First-principles data

crystal, symmetry, expt., method, volume [Å³/atom]
CaGeO3 perovskite, #62, volume = 10.32 Å³/atom (diffraction), DFT-PBEsol, 10.4